First-principles data

| Formula | Symmetry | Functional | Result | lab value |
|---|---|---|---|---|
| corundum-type Ti2O3 | R-3c | RPBE | a-axis lattice constant 5.147 Å; unit cell dimension c 14.088 Å | a = 5.15 Å (rhombohedral) |
| hexagonal TbInO₃ | P6₃cm | optB86b-vdW | a-axis lattice constant 6.325 Å; unit cell dimension c 12.316 Å | a = 6.319, c = 12.295 Å (hexagonal YMnO3 type) |
| Cs2AgBiBr6 | Fm-3m | PBE0 | a-axis lattice constant 11.409 Å | a = 11.271 Å (double perovskite) |
| alpha-MnAs | P6₃/mmc | HSEsol | a-axis lattice constant 3.764 Å; unit cell dimension c 5.860 Å | a = 3.72, c = 5.7 Å (NiAs type, composition may deviate from nominal) |
| terbium boride TbB₄ | P4/mbm | B3LYP | a-axis lattice constant 7.127 Å; unit cell dimension c 4.052 Å | a = 7.119, c = 4.029 Å (tetragonal) |
| MnP-type IrSi | - | revTPSS | a-axis lattice constant 5.546 Å; lattice constant b 3.163 Å; unit cell dimension c 6.321 Å | a = 5.546 Å (powder, on the paper's own axes) |
| WAl₄ intermetallic | Cm | r2SCAN+D3 | a-axis lattice constant 5.216 Å; lattice constant b 17.600 Å; unit cell dimension c 5.170 Å; lattice parameter β 99.64 degrees | - |
| strontium cobalt oxide Sr₂Co₂O₅ | Ima2 | RPBE | a-axis lattice constant 16.536 Å; lattice constant b 5.535 Å; unit cell dimension c 5.449 Å | a = 5.47, b = 5.574, c = 15.745 Å (brownmillerite, on the paper's own axes) |
| A15 V3Ir | Pm-3n | DFT (PBEsol) | a-axis lattice constant 4.729 Å | a = 4.79 Å (A15) |
| monoclinic ZrO₂ | - | r2SCAN meta-GGA | a-axis lattice constant 5.154 Å; lattice constant b 5.226 Å; unit cell dimension c 5.332 Å; lattice parameter β 99.41 degrees | a = 5.145, b = 5.208 Å (monoclinic (baddeleyite), on the paper's own axes) |
| LuCo3 | R-3m | vdW-DF3-opt2 | a-axis lattice constant 4.874 Å; unit cell dimension c 23.888 Å | a = 4.955, c = 24.101 Å (PuNi3 type, X-ray diffraction) |
| lead manganese oxide Pb₂MnO₄ | P4̄2₁c | r2SCAN+D4 | a-axis lattice constant 12.820 Å; unit cell dimension c 5.115 Å | a = 12.773, c = 5.142 Å (diffraction) |
| aragonite-type SrCO₃ | - | revPBE | a-axis lattice constant 6.295 Å; lattice constant b 5.208 Å; unit cell dimension c 8.557 Å | a = 6.023 Å (powder X-ray diffraction, on the paper's own axes) |
| Ba4Cu3Ge20 | Pm-3n | r2SCAN+D4 | a-axis lattice constant 10.646 Å | a = 10.676 Å (diffraction) |
| L12 LaPd₃ | Pm3̄m | PBE0 | a-axis lattice constant 4.203 Å | a = 4.233 Å (ordered Cu3Au type) |
| pyrochlore Nd₂Zr₂O₇ | - | optB88-vdW | a-axis lattice constant 10.736 Å | a = 10.66 Å (pyrochlore, single crystal, 6 K, neutron diffraction) |
| ZrAu₂ intermetallic | I4/mmm | r2SCAN meta-GGA | a-axis lattice constant 3.572 Å; unit cell dimension c 8.819 Å | a = 3.544, c = 8.732 Å (MoSi2 type) |
| CsSmCdSe3 | Cmcm | revTPSS | a-axis lattice constant 4.323 Å; lattice constant b 16.187 Å; unit cell dimension c 11.213 Å | a = 4.3, b = 15.779, c = 11.201 Å (153 K, diffraction, on the paper's own axes) |
| antiferroelectric KCN | - | r2SCAN+rVV10 | a-axis lattice constant 4.141 Å; lattice constant b 6.009 Å; unit cell dimension c 5.285 Å | a = 4.187 Å (45 K, time-of-flight neutron powder diffraction, on the paper's own axes) |
| Cl1 Fe1 O1 | Pmmn | PBE0 | a-axis lattice constant 3.311 Å; lattice constant b 3.774 Å; unit cell dimension c 8.852 Å | a = 3.302, b = 3.78, c = 7.917 Å (diffraction, on the paper's own axes) |
| Cs3Bi2Br9 | P-3m1 | r2SCAN meta-GGA | a-axis lattice constant 8.040 Å; unit cell dimension c 9.943 Å | a = 7.98, c = 9.87 Å (powder X-ray diffraction) |
| Na2SiO3 | Cmc21 | SCAN | a-axis lattice constant 10.466 Å; lattice constant b 6.032 Å; unit cell dimension c 4.767 Å | a = 10.43, b = 6.02, c = 4.81 Å (diffraction, on the paper's own axes) |
| α-ThSi2-type LaSi₂ | I4₁/amd | RPBE | a-axis lattice constant 4.376 Å; unit cell dimension c 13.950 Å | a = 4.272, c = 13.72 Å (ThSi2 type) |
| barium lanthanum zinc oxide BaLa₂ZnO₅ | I4/mcm | r2SCAN+D4 | a-axis lattice constant 6.886 Å; unit cell dimension c 11.558 Å | a = 6.91, c = 11.598 Å (tetragonal, x-ray powder Rietveld refinement) |